tetragonal RhPb2(101) slab (#140), 6.6 Å thick film by GGA-PBEsol → density of states within about 0.2 eV of the Fermi level 0.553 states/eV per atom
rhombohedral Ta3CN2 (#155), Mo atom occupying a Ta lattice site (MoTa), site fraction 1/12 by GGA-PBEsol → density of states within about 0.4 eV of the Fermi level 0.381 states/eV per atom
TaWMo2S8 (Pmm2), I substituting for S (next to 1 Mo and 2 W), 1 in 16 by r2SCAN+rVV10 → density of states within about 0.4 eV of the Fermi level 0.241 states/eV per atom
fcc Ir(001) slab, 5.8 Å thick film by GGA-PBEsol → work function 5.46 eV [expt.: work function 5.67 eV (fcc, single crystal, (001) face)]
rock salt ScN(110) slab (#225), 12.7 Å thick film by GGA-PBEsol → ionization potential 3.30 eV
triclinic Nb2RuWO8 (#2) by rSCAN (remark: doubtful: it includes the strain energy of another functional's geometry) → formation energy -2.04 eV/atom
orthorhombic ordered W0.5Mo0.5S2 (#59), two-dimensional (2D) nanosheet, number of layers: 1 by GGA-PBE → electron effective mass 0.43 m_e
trigonal HfNbSnS6 (#156), Cl atom occupying a S lattice site (ClS) (site 5 of 6), site fraction 1/24 by LDA (remark: doubtful: it includes the strain energy of another functional's geometry) → substitution energy -0.74 eV
orthorhombic Ta2V2CN3 (#42) by GGA-PBE → volume 10.0 Å³/atom
cubic TaWMo2 (#225), neutral Mo on the Ta site (MoTa), 32 atoms per supercell by GGA-PBEsol → density of states within about 0.4 eV of the Fermi level 0.487 states/eV per atom
Ta4N5 (I4/m), neutral N interstitial, 36-atom cell, Ta-rich by GGA-PBEsol → formation energy 4.42 eV
orthorhombic PtPdGeSi(100) slab (#31), 5.4 Å thick film by GGA-PBEsol → surface energy 1.50 J/m2
SnSe, two-dimensional (2D) nanosheet by HSE06@PBE → electron affinity 3.18 eV
trigonal YAl2Ge2 (#164) by GGA-PBEsol → lattice constant a 4.249 Å, lattice constant c 6.533 Å [expt.: a = 4.205, c = 6.699 Å (diffraction)]
rhombohedral MgSiN2 (#160) by HSE06@PBE → computed smallest direct gap 2.847 eV [expt.: MgSiN2 (Pna21): smallest direct gap 6.35 eV (film, optical transmittance)]
rhombohedral MgNiO2(11-20) slab (#166), 9.0 Å thick film by LDA (remark: doubtful: it includes the strain energy of another functional's geometry) → surface energy 2.32 J/m2
orthorhombic SnGe2SiO8 (#35), neutral O vacancy defect (VO) (next to 1 Ge, 1 Si and 1 Sn), 24 atoms per supercell by GGA-PBE → computed widest gap near the Fermi level 1.587 eV, computed gap between filled and empty levels 1.587 eV
SnGeO4 (Cmmm), (010) surface, 6.6 Å film by HSE → ionization potential 8.90 eV
monoclinic ordered WSe1.5S0.5 (#8), two-dimensional (2D) nanosheet, number of layers: 1 by HSE06@PBE → computed smallest direct gap 2.119 eV
tetragonal NbInN2 (#123) by GGA-PBE → density of states within about 0.4 eV of the Fermi level 0.454 states/eV per atom
orthorhombic CoNiGeSi(010) slab (#26), 17.5 Å thick film by GGA-PBEsol → surface energy 2.22 J/m2
monoclinic RbGeCl3(100) slab (#11), 10.9 Å thick film by PBE+D3(BJ) (remark: doubtful: it includes the strain energy of another functional's geometry) → surface energy 0.23 J/m2
TaWS2Se2 (P-6m2) by LDA (remark: doubtful: the average over energy may be far from the value at the Fermi level itself, and can even change the other way) → density of states within about 0.4 eV of the Fermi level 0.366 states/eV per atom
rhombohedral ordered Mg0.5Zn0.5O(11-20) slab (#166), 4.6 Å thick film by GGA-PBE → ionization potential 4.35 eV
hexagonal Mn3Ir(10-10) slab (#194), 13.3 Å thick film by GGA-PBEsol (remark: doubtful) → surface energy 3.13 J/m2
monoclinic ordered Hf0.5Zr0.5O2(010) slab (#11), 7.1 Å thick film by GGA-PBEsol → surface energy 1.14 J/m2
orthorhombic Nb2S5 (#59) by HSE (remark: doubtful: the step to a band edge, which was taken from another method's bands, may not hold here) → computed band gap 0.50 eV
monoclinic In5GaAs6(010) slab (#8), 19.5 Å thick film by PET-OMat-S (machine-learned potential) → surface energy 0.45 J/m2
tetragonal AgReO4(001) slab (#88), 5.8 Å thick film by r²SCAN → ionization potential 7.37 eV
orthorhombic CsCNO(100) slab (#62), 11.7 Å thick film by vdW-DF-cx (remark: doubtful: it includes the strain energy of another functional's geometry) → surface energy 0.19 J/m2
monoclinic Sr2AlIn3S8 (#6) by GGA-PBE → formation energy -1.14 eV/atom
MnP-type NiSi(001) slab, 5.6 Å thick film by GGA-PBE → mean distance to the nearest neighbour 2.257 Å, distance between the film's outermost nuclei 4.212 Å, shortest distance between two atoms 2.242 Å